With SevenNet-l3i5 (machine-learned potential), we obtain for L12 Co3Pt (P = 10 GPa) a lowest zone-center optical phonon frequency (negative if imaginary) of 12.96 cm-1. Calculations on ordered PdGe0.25Si0.75 (R3, No. 146) with DFT (PBEsol) yield a heat of formation of -0.44 eV/atom. Calculations on Cd2STe (C2/m) with DFT (PBE) yield an atomic volume of 25.3 Å3/atom. With SCAN, we obtain for ordered Mg0.5Zn0.5Se (P3m1, No. 156) (12% unlike-species pairs, P3m1 ordering) (remark: doubtful: it includes the strain energy of another functional's geometry) a heat of formation of -1.09 eV/atom. With DFT (PBEsol), we obtain for LiNO2 (Imm2, No. 44) a calculated band gap of 2.00 eV. Calculations on In2AlP2As (P3m1, No. 156) with DFT (PBE) yield a heat of formation of -0.33 eV/atom. Calculations on PtPdTe2Se2 (P3m1, No. 156) (uniaxial strain ∥ [11-20]: +2%) with DFT (PBEsol) yield an a of 3.911 angstrom, a lattice parameter c of 19.46 angstrom, a ρ of 9.091 g/cm^3, an average nearest-neighbour interatomic distance of 2.595 angstrom, a d_min(Pt–first shell) of 2.565 angstrom and a longest Pt bond length in the first coordination shell of 2.661 angstrom. With SCAN, we obtain for Co2AgCu (P2/m, No. 10) a calculated band gap of 0.00 eV. Calculations on In3GaPAs3 (Pmm2, No. 25) with WC (remark: without LO-TO splitting) yield a highest Γ-point phonon frequency of 315 cm-1. With DFT (PBE), we obtain for LiPtF6 (R-3, No. 148) (remark: doubtful) an a of 5.177 angstrom. Experiment gives LiPtF6 (R-3) a = 5.027, c = 13.656 Å (299 K, synchrotron powder XRD). Calculations on Ga4C (Pm-3m, No. 221) with DFT (PBE) yield a calculated band gap of 0.00 eV. With SevenNet-l3i5 (machine-learned potential), we obtain for alpha-manganese telluride ((0001) biaxial strain, ε∥ = -3%, ε⊥ = 0) (remark: doubtful: it relaxed to a cell whose proportions differ from the given one's by over 8%) an E_strain of 16.87 meV per atom and an average in-plane stress (σxx + σyy)/2 (tensile > 0) of -4.151 GPa. Calculations on Zr3TiO8 (I-42m) with MACE-MPA-0+D3(BJ) (machine-learned potential) yield an atomic volume of 11.3 Å3/atom. Calculations on Ge2SbPTe5 (P3m1, No. 156) with rev-vdW-DF2 yield a ρ of 6.145 g/cm^3, an average nearest-neighbour interatomic distance of 2.931 angstrom, an a of 4.172 angstrom, a lattice parameter c of 16.78 angstrom and an avg. NN distance at the P site (6 neighbors) of 2.881 angstrom. Calculations on InBN2 (P3m1) with GW (G₀W₀@PBE) yield a calculated smallest direct gap of 1.631 eV. With LDA+SOC, we obtain for rocksalt hafnium nitride (Fm-3m, No. 225) a density of states within about 0.2 eV of the Fermi energy of 0.299 states/eV per atom and a Fermi-surface average of vF of 10.78 10⁵ m/s.